First-principles data

[PBEsol] ZrVMo2Si4 (Pmm2): cell volume per atom = 15.0 A^3/atom
[PBEsol] Cd4SeTe3 (Pmm2), -3% equibiaxial strain in (100): cell volume per atom = 31.6 A^3/atom
[MACE-MPA-0+D3(BJ) (machine-learned potential)] Sr3CdNb2O9 (P-3m1): enthalpy of formation = -2.79 eV atom⁻¹
[GLLB-SC] PbCdS2 (P3m1), P = 2 GPa: average electron effective mass = 0.45 mₑ
[PBE] CO2 (P3121), P = 5 GPa: cell volume per atom = 7.2 A^3/atom [experimental value: CO2 (Pa-3) at ambient pressure: volume = 14.82 Å³/atom (150 K, diffraction)]
[PBE+rVV10L] W2Se3Te (P3m1): enthalpy of formation = -0.40 eV atom⁻¹
[MACE-MPA-0 (machine-learned potential)] In4Ga3AlN8 (P3m1): cell volume per atom = 13.8 A^3/atom
[RPBE] Sc2InN3 (Immm) (remark: doubtful): hole effective mass mh* harmonically averaged over directions = 0.598 mₑ
[PBEsol] Cu2InAlO4 (P2/m), uniaxial strain ε = +1.5% along [010]: cell volume per atom = 11.8 A^3/atom
[SevenNet-l3i5+D3(BJ) (machine-learned potential)] ScCu2GaO4 (P-3m1): bulk modulus K = 155 GPa
[PBE+U] Gd2Mn2Al (Cmce): lattice parameter along the a axis = 5.667 Å, b-axis length = 9.738 Å, cell parameter along the c axis = 7.750 Å
[HSE06@PBE] In4Te2SeS, nanosheet, uniaxially strained by +0.75% along a shortest lattice vector: calculated Eg^dir = 1.561 eV
[PBE] WC-type VN: cell volume per atom = 8.6 A^3/atom [experimental value: VN (Fm-3m): volume = 8.82 Å³/atom (293 K, diffraction)]
[PBEsol] InGaNSb (P3m1), -1% equibiaxial strain in (0001) (remark: doubtful): mean Fermi velocity ⟨vF⟩ = 4.633 10⁵ m/s, energy relative to the unstrained structure = 1.786 meV/atom
[optB88-vdW] Ba2TaIrO6 (P4/mmm): cell volume per atom = 13.8 A^3/atom
[r2SCAN+rVV10] TiO (Pm-3m): cell volume per atom = 11.1 A^3/atom [experimental value: TiO (Fm-3m): volume = 9.89 Å³/atom (diffraction)]
[PET-MAD-S 1.6 (machine-learned potential)] Ga2PSb (P-4m2), +1% equibiaxial strain in (001): energy relative to the unstrained structure = 1.500 meV/atom, mean in-plane normal stress in the tension-positive convention = 0.976 GPa
[GFN1-xTB (tight binding)] SiC (P3m1), +1.5% biaxial strain in the (0001) plane: energy relative to the unstrained structure = 7.592 meV/atom, mean in-plane normal stress in the tension-positive convention = 7.009 GPa
[PBEsol] corundum-type In2S3: hole effective mass mh* harmonically averaged over directions = 0.666 mₑ
[r²SCAN] Be2ZnF6 (C222), +2.4% (001) biaxial strain, out-of-plane dimension fixed: calculated band gap = 6.63 eV
[PBEsol] HfNb3O8 (Cmmm), +1.6% uniaxial strain along [100]: maximum first-shell bond length around niobium = 2.060 Å, mean strain normal to the load axis = -0.392 %
[revPBE] Na4IrO4 (I4/m) (remark: doubtful: it includes the strain energy of another functional's geometry): enthalpy of formation = -1.17 eV atom⁻¹
[PBEsol] NiCu (Pm-3m): enthalpy of formation = 0.09 eV atom⁻¹
[PBE+U] CsNiInF6 (Imma): maximum local spin moment = 1.840 Bohr magnetons